Calculated properties

δ-CsPbI3 (Pnma) was studied in r2SCAN0, where its calculated band-gap energy equals 4.12 eV.
rock-salt EuO was studied in rVV10, where its formation energy per atom equals -3.04 eV/atom. Experiment gives it a formation enthalpy of -3.068 eV/atom (298 K).
Within MACE-MPA-0 (a learned potential that was trained on PBE), at its own relaxed structure and not DFT's, CsCl-type RuGa is found to have a formation energy per atom of -0.30 eV/atom. Measurements on RuGa (Pm-3m) find a formation enthalpy of -0.3669 eV/atom (powder, high-temperature direct synthesis calorimetry).
Within BLYP, Ba1 Nd2 O10 Ti3 (P21/m) is found to have a cell volume per atom of 13.8 Å³/atom. Measurements on it find a volume of 12.99 Å³/atom (diffraction).
Within vdW-DF3-opt2, kagome Fe3Sn2 (R-3m) is found to have a net magnetization of 1.21 Bohr magnetons per atom. When it is measured, the net moment is 1.18 μB/atom (roughly, at 5 K).
rock-salt EuS (Fm-3m) was studied in revPBE+D3, where its net magnetization equals 3.48 Bohr magnetons per atom. As measured, EuS (Fm-3m) has a saturation moment per atom of 3.44 μB (NaCl type, 0 K).
Within rVV10, CoP (Pnma) is found to have a cell parameter a of 5.111 angstrom, a cell parameter along the b axis of 3.305 angstrom and a lattice parameter c of 5.596 angstrom. As measured, it has a = 5.076, b = 3.281, c = 5.599 Å (diffraction, on the paper's own axes).
Within r2SCAN, perovskite EuMnO3 is found to have a formation energy per atom of -2.75 eV/atom.
Within vdW-DF-cx, ferruccite (NaBF4) (Cmcm) is found to have a cell parameter a of 6.921 angstrom, a cell parameter along the b axis of 6.265 angstrom and a lattice parameter c of 6.926 angstrom. As measured, it has a = 6.842, b = 6.272, c = 6.795 Å (293 K, synchrotron powder XRD, on the paper's own axes).
Ca3Al2Si3O12 (Ia-3d) was studied in r2SCAN+rVV10, where its bulk modulus B equals 175 GPa. In the lab, it shows a bulk modulus of 167.8 GPa (grossular garnet, 298 K, adiabatic, near end-member composition, resonance).
Co1 Ga3 (P42/mnm) was studied in RPBE, where its cell volume per atom equals 16.3 Å³/atom. In experiments on it, the volume is 15.33 Å³/atom (diffraction).
Al2 Li3 (R-3m) was studied in BEEF-vdW, with its ensemble's spread, where its formation energy per atom equals -0.18 eV/atom.
Within r2SCANh, Cu1 La1 O1 Se1 (P4/nmm) is found to have a cell volume per atom of 18.1 Å³/atom. As measured, it has a volume of 18.19 Å³/atom (diffraction).
Within G0W0 from r2SCAN, zinc-blende AlAs (F-43m) (r²SCAN-relaxed geometry) is found to have a calculated band-gap energy of 2.43 eV. In experiments on AlAs (F-43m), the band gap is 2.16 eV (cubic, indirect).
1T-PtS2 (r2SCAN+rVV10 optimized structure) was studied in G0W0 from r2SCAN, where its calculated lowest direct bandgap equals 1.57 eV.
rock-salt YbS (Fm-3m) was studied in r2SCAN, where its cell parameter a equals 5.550 angstrom. As measured, it has a = 5.695 Å (polycrystal, 300 K, X-ray diffraction).
pyrochlore La2Hf2O7 (Fd-3m) was studied in PBE (remark: without LO-TO splitting), where its highest phonon wavenumber at q = 0 (without LO–TO splitting) equals 728 cm-1. As measured, it has a highest zone-centre phonon of 755 cm⁻¹ (pyrochlore, powder, highest Raman-active mode, F2g, Raman spectroscopy).
Within HSEsol, Eu2 O6 S1 (C2/c) is found to have a net magnetization of 1.33 Bohr magnetons per atom.
Within HSE06, orthorhombic ZnSiN2 (Pna21) is found to have a cell volume per atom of 10.3 Å³/atom.
Mn3Sn (P63/mmc) was studied in HSEsol, where its spin moment of manganese equals 4.29 μB. When it is measured, the ordered moment is 3 μB (hexagonal, AB-stacked breathing kagome, for Mn, neutron diffraction).
B1 RbH was studied in BEEF-vdW, with its ensemble's spread, where its formation energy per atom equals -0.21 eV/atom. In experiments on RbH (Fm-3m), the formation enthalpy is -12 kcal/mol, or -0.26 eV/atom (rock-salt, 298 K).
Ag1 Cs2 F4 (Cmce) was studied in vdW-DF-cx, where its cell parameter a equals 14.351 angstrom, its cell parameter along the b axis equals 6.404 angstrom and its lattice parameter c equals 6.404 angstrom.
orthorhombic Sb2Se3 (Pnma) was studied in vdW-DF-cx, where its cell volume per atom equals 26.7 Å³/atom. In experiments on Sb2Se3 (Pnma), the volume is 27.09 Å³/atom (diffraction).
Within PBEsol, rock-salt NaF (Fm-3m) is found to have an εs of 5.3. As measured, it has a static permittivity of 4.88 (NaCl structure, 298 K, at 1.6 kHz).
Within HSEsol, I6 Te1 Tl2 (P21/c) is found to have a calculated band-gap energy of 2.12 eV. When it is measured, the optical gap is 1.47 eV (optical).
Ge2 Na2 Se6 Zn1 (I4/mcm) was studied in revTPSS, where its cell volume per atom equals 26.1 Å³/atom. As measured, it has a volume of 25.62 Å³/atom (293 K, diffraction).
alpha-ThSi2-type LaSi2 was studied in r2SCAN0, where its cell parameter a equals 4.410 angstrom and its lattice parameter c equals 13.451 angstrom. In experiments on it, a = 4.305, c = 13.84 Å.
trigonal CsNO3 was studied in r2SCAN+rVV10, where its cell parameter a equals 10.722 angstrom and its lattice parameter c equals 7.597 angstrom. Experiment gives it a = 10.95, c = 7.8 Å (diffraction).
Cr (Im-3m) was studied in B3LYP, where its shear modulus (isotropic average) equals 96.0 GPa, its isotropic Young's modulus equals 212 GPa, its isotropic Poisson's ratio equals 0.105, its elastic constant C11 equals 232 GPa, its elastic constant C12 equals 18.0 GPa and its elastic constant C13 equals 18.0 GPa. Measurements on Cr (Im-3m) find a shear modulus of 115.3 GPa (bcc), a Young's modulus of 289 GPa (293 K), a Poisson's ratio of 0.21 (isotropic), a C11 of 339.8 GPa (bcc, 298 K) and a C12 of 70.2 GPa (bcc, 300 K).
Within PBE0, K3Cr2P3S12 (P21/c) (remark: it relaxed far from the starting structure) is found to have a spin moment of chromium of 2.81 μB.
Within PBE0, rock-salt RbCl is found to have a cell volume per atom of 36.8 Å³/atom. Measurements on it find a volume of 35.60 Å³/atom (diffraction).
Within HSE06, phenacite-type Zn2GeO4 is found to have a cell parameter a of 14.299 angstrom and a lattice parameter c of 9.552 angstrom. Experiment gives it a = 14.19, c = 9.46 Å (R-3).